Within hybrid DFT (HSE06), the (100) facet of ordered RuGe0.5Si0.5 [No. 4] (d_slab = 14.4 Å) is found to have a work function of 4.73 eV.
Within DFT (PBEsol), the (0001) facet of EuCd2As2 [No. 164] (d_slab = 21.3 Å) is found to have a work function of 3.41 eV.
Within DFT (PBEsol), the (10-10) surface of LiMg2 [P-3m1] (8.2 Å film) is found to have a work function of 3.53 eV.
A (100)-cut slab of CoCuAl (ca. 7 Å thick) was studied in DFT (r2SCAN) (remark: doubtful), where its work function equals 4.29 eV.
When ZrSi2 (Cmcm) is measured, the work function is 3.8 eV (298 K). Within DFT-LDA, the (001) facet of zirconium disilicide [No. 63] (d_slab = 5.5 Å) is found to have a work function of 4.53 eV.
In the lab, SrRuO3 (Pnma) shows a work function of 5.3 eV. Within DFT (r2SCAN), the (001) facet of GdFeO3-type monostrontium ruthenate (d_slab = 11.2 Å) is found to have a work function of 4.30 eV.
The (010) facet of Mg2Bi [No. 38] (d_slab = 7.1 Å) was studied in PBEsol+D3, where its work function equals 3.96 eV.
In the lab, TaS2 (P-3m1) shows a work function of 5.2 eV. A two-dimensional (2D) nanosheet of 1T-tantalum disulphide (2 ML) was studied in DFT (r2SCAN), where its work function equals 5.15 eV.
A (11-20)-cut slab of CoNiGeSi3 (ca. 8 Å thick) was studied in DFT (PBE), where its work function equals 4.87 eV.
The (11-20) facet of SnCSi6 [No. 160] (d_slab = 7.5 Å) was studied in DFT (PBEsol), where its work function equals 4.52 eV.
The (100) surface of NbReSi4 [C2/m] (11.9 Å film) was studied in DFT (PBE), where its work function equals 5.05 eV.
Within DFT (r2SCAN), the (110) facet of MgIr2Si [No. 225] (d_slab = 8.4 Å) is found to have a work function of 4.53 eV.
The (010) facet of V2HfTa2C5 [No. 44] (d_slab = 6.6 Å) was studied in DFT (PBEsol), where its work function equals 3.81 eV.
A two-dimensional (2D) nanosheet of CaNiPI [No. 160] (3 ML) was studied in DFT (PBE) (remark: doubtful), where its work function equals 5.33 eV.
The (11-20) facet of WC-type zirconium monosulfide (d_slab = 6.9 Å) was studied in DFT (PBEsol), where its work function equals 3.48 eV.
Within WC, the (010) surface of W3Mo [Cmmm] (8.9 Å film) is found to have a work function of 5.00 eV.
The (001) facet of ZrNb2CN2 [No. 139] (d_slab = 20.0 Å) was studied in DFT (PBE), where its work function equals 2.79 eV.
Within HSE03, a (10-10)-cut slab of strontium (approximately 7 Å thick, with La on the outermost Sr sites) (remark: doubtful: this k-mesh is coarse for a metal) is found to have a work function of 2.52 eV.
When TiN (Fm-3m) is measured, the work function is 4.7 eV. The (001) surface of rock-salt TiN [Fm-3m] (10.6 Å film) was studied in DFT (PBE), where its work function equals 2.91 eV.
A (0001)-cut slab of titanium (ca. 12 Å thick) was studied in AM05, where its work function equals 3.28 eV.
Within r²SCAN+rVV10, the (001) surface of NiCu [C2/m] (16.8 Å film) is found to have a work function of 4.71 eV.
The (001) surface of W2Mo5 [C2/m] (15.7 Å film) was studied in r²SCAN+SOC, where its work function equals 3.80 eV.
Within DFT (PBEsol), the (100) facet of E-phase TiNiSi (d_slab = 12.2 Å) is found to have a work function of 4.77 eV.
The (010) facet of TiMo [No. 65] (d_slab = 21.0 Å) was studied in DFT (r2SCAN), where its work function equals 4.70 eV.
Within DFT (PBE), the (100) facet of ordered W0.5Mo0.5 [No. 65] (d_slab = 11.0 Å) is found to have a work function of 4.02 eV.
The (110) facet of CrTiN2 [No. 123] (d_slab = 6.2 Å) was studied in DFT (PBEsol), where its work function equals 3.51 eV.
The (11-20) surface of CoAg [R-3m] (5.4 Å film) was studied in DFT (PBE), where its work function equals 4.23 eV.
Within DFT (r2SCAN), the (100) facet of ordered MoAs0.5P0.5 [No. 31] (d_slab = 6.5 Å) is found to have a work function of 4.40 eV.
A (110) film of AuMg (about 9 Å thick, with Cu for the outermost Au) was studied in DFT (PBEsol), where its work function equals 3.85 eV.
Within DFT (PBEsol), the (11-20) facet of HfWN2 [No. 187] (d_slab = 4.4 Å) is found to have a work function of 3.70 eV.
Within DFT (PBE), a (111) film of Al (about 12 Å thick, with Ti for the outermost Al) is found to have a work function of 4.39 eV.
The (110) facet of NiCuAl2 [No. 123] (d_slab = 8.2 Å) was studied in DFT (PBE), where its work function equals 4.67 eV.